DFT results

Crystal & Space group & System & Method & Remark & Result & experiment \\
\hline
intermetallic Fe$_{3}$Co$_{2}$Ni & P4/mmm, No. 123 & -3% biaxial strain in the (001) plane & PBE & - & electronic density of states near the Fermi level (within about 0.4 eV) 0.997 states/eV per atom; spin polarization ratio near the Fermi energy -70.51 %; largest local magnetic moment (spin contribution) 2.758 μB & - \\
2H-SiC & - & (11-20) surface, H-capped slab of thickness 6.2 Å & PBE+D3 & doubtful: it includes the strain energy of another functional's geometry & surface formation energy with respect to the bulk and H$_{2}$ molecules 0.118 J/m2 & - \\
Ti$_{4}$CN$_{3}$ & P4/mmm, No. 123 & neutral carbon antisite on the nitrogen site (site 2 of 2), 32-atom supercell & PBE & - & mean outward NN displacement Δr around the defect -0.015 Å; max. displacement of host atoms 0.029 Å & - \\
ScSbTe$_{3}$ & P2/m, No. 10 & - & HSE06 & - & calculated energy band gap 0.55 eV & - \\
RuAl & R-3m & - & PBE & - & product of resistivity and electron mean free path along the c direction 5.752 10⁻¹⁶ Ω m² & - \\
ZrGeTe$_{4}$ & Cmc2$_{1}$, No. 36 & (110) surface, 11.6 Å thick film & PBE0@PBE & - & calculated energy band gap 1.62 eV & ZrGeTe4 (Cmc21): optical gap 0.5 eV (roughly, an indirect gap, at room temperature, from a Tauc plot, on bulk flakes) \\
Y2Al3SnSi & Cm & In substituting for Sn, 1 in 4 & r2SCAN & - & electronic density of states near the Fermi level (within about 0.4 eV) 0.307 states/eV per atom & - \\
ordered Mg$_{0.5}$Cd$_{0.5}$ & P3m1, No. 156 & neutral missing cadmium atom (site 3 of 3), 24-atom supercell & PBE & - & mean outward NN displacement Δr around the defect -0.026 Å; max. displacement of host atoms 0.057 Å & - \\